DFT results

1. FeMnNi6 in Fm-3m, -2.25% biaxial strain in the (001) plane, other dimensions held: PBE net magnetization 1.2 μB per atom
2. BP in F-43m, on the lattice of BAs: PBEsol (remark: without LO-TO splitting) highest Γ-point phonon frequency 683 cm-1; vs expt.: unstrained BP (zinc blende, F-43m): highest zone-centre phonon = 794 cm⁻¹ (300 K, Raman scattering)
3. Ba2LaFe3O9 in P-3m1, -2% uniaxial strain along [11-20]: LDA net magnetization 0.6 μB per atom
4. cubic O3Re, at 10 GPa: SCAN volume per atom 13 A^3/atom; vs expt.: O3Re (Pm-3m) at ambient pressure: volume = 13.02 Å³/atom (diffraction)
5. NaLiBi2O6 in R3: r2SCAN (remark: doubtful: it includes the strain energy of another functional's geometry) E_f -1.3 eV atom⁻¹
6. Ge2Sb2Te5 in P-1, P-1 order with 50% unlike pairs: r2SCAN+rVV10 (remark: doubtful: it includes the strain energy of another functional's geometry) E_f 0.0 eV atom⁻¹; vs expt.: Ge2Sb2Te5 (layered tetradymite-like, P-3m1): formation enthalpy = -96.16 kJ/mol (298 K, silver-saturated, extrapolated from 455-505 K, EMF of galvanic cells)
7. GeInSbTe4 in I-4m2, at 8 GPa: PBEsol volume per atom 26 A^3/atom
8. ordered MgGe0.5Si0.5N2 in Pc, +1.5% uniaxial strain along [010]: PET-OMat-S (machine-learned potential) volume per atom 12 A^3/atom
9. ordered GaTe0.5Se0.5, free-standing 2D crystal, +1% uniaxial strain in its plane, at right angles to a shortest lattice vector: LDA (remark: doubtful) E_vac − E_VBM 5.7 eV
10. Ta3Si in P42/n: BLYP (remark: doubtful: it includes the strain energy of another functional's geometry) E_f -0.3 eV atom⁻¹; vs expt.: formation enthalpy = -154 kJ/mol (298 K)
11. NiPdSi2 in P21: r2SCAN calculated band-gap energy 0.0 eV
12. CuRu in Pm-3m: PET-OMat-S (machine-learned potential) B0 210 GPa
13. ordered W0.5Mo0.5S2 in P-6m2, at 6 GPa: PBE+D3(BJ) volume per atom 16 A^3/atom
14. TaVC2 in P4/mmm: r2SCAN N(E) within ~0.2 eV of EF 0.484 states/eV per atom, avg. Fermi velocity vF 5.420 10⁵ m/s, Voigt–Reuss–Hill shear modulus 224.0 GPa, Young's modulus E in the Hill approximation 545.7 GPa, elastic constant C11 620.4 GPa, elastic constant C12 206.1 GPa
15. Al2Si2Sr in P-3m1, -1% uniaxial strain along [0001]: PBE volume per atom 23 A^3/atom
16. C2MoTiV in R3m: PBE N(E) within ~0.2 eV of EF 0.420 states/eV per atom, direction-averaged ωp 4.056 eV, intraband plasma frequency ωp (E ∥ ab) 4.054 eV, c-axis Drude plasma frequency 4.059 eV, bulk resistivity × MFP, directional mean 13.98 10⁻¹⁶ Ω m², ρ0λ within the basal plane 14.21 10⁻¹⁶ Ω m²
17. HfO2 in Pbcn, at 6 GPa: PW91 CBM effective mass 1.04 m0
18. monoclinic double perovskite Lu2MnNiO6: PBE+U length of lattice vector a 5.174 Å, b 5.530 Å, lattice parameter c 9.055 Å, conventional unit cell angle β 124.2 degrees
19. SiSn in Imm2: HSE06 calculated min. direct gap 0.221 eV
20. ordered NaTa0.5Nb0.5O3 in Fm-3m, -1% uniaxial strain along [110]: r2SCAN CBM effective mass 0.42 m0
21. α-Ga2O3: HSE06@PBE calculated min. direct gap 4.615 eV; vs expt.: smallest direct gap = 5.3 eV (α (corundum))
22. Si2CGe in Pm: PET-OMat-S (machine-learned potential) E_f 0.7 eV atom⁻¹
23. PbSSeZn in P-6m2: r2SCAN+rVV10 (remark: doubtful) N(E) within ~0.2 eV of EF 0.275 states/eV per atom
24. TaNbO5 in Pm: PET-OMAD-S (machine-learned potential) (remark: without LO-TO splitting) highest Γ-point phonon frequency 803 cm-1